Simulation summary

With r2SCAN, we obtain for Co14FeCr (space group P4/mmm, No. 123) an on-site magnetic moment m_Cr of -2.74 Bohr magnetons and an on-site magnetic moment m_Fe of 3.04 Bohr magnetons. Calculations on PtCo (space group P4/nmm, No. 129) with r2SCAN yield an on-site magnetic moment m_Co of 2.13 Bohr magnetons and an on-site magnetic moment m_Pt of 0.29 Bohr magnetons. Measurements on PtCo (CuAuI type, P4/mmm) find an ordered moment of 0.25 μB (for Pt, ordered). Measurements on PtCo (P4/mmm) find an ordered moment of 1.7 μB (for Co, on a powder). Calculations on FeNi3S4 (space group P-43m, No. 215) with r2SCAN yield an on-site magnetic moment m_Ni of -0.59 Bohr magnetons, an on-site magnetic moment m_Fe of 2.26 Bohr magnetons and an on-site magnetic moment m_S of -0.07 Bohr magnetons. Calculations on NpThS2 (space group R-3m, No. 166) with r2SCAN yield an on-site magnetic moment m_Th of -0.03 Bohr magnetons and an on-site magnetic moment m_Np of 3.62 Bohr magnetons. With r2SCAN, we obtain for Ti4MnSe8 (space group C2/m, No. 12) an on-site magnetic moment m_Mn of 4.18 Bohr magnetons. With r2SCAN, we obtain for CaCe2S2F4 (space group I4/mmm) an on-site magnetic moment m_Ce of 0.96 Bohr magnetons. With r²SCAN+U, we obtain for VMgF6 (space group C2, No. 5) an on-site magnetic moment m_V of 0.79 Bohr magnetons. With r²SCAN+U+rVV10, we obtain for CuBiRbCl6 (space group C2, No. 5) an on-site magnetic moment m_Cu of 0.61 Bohr magnetons.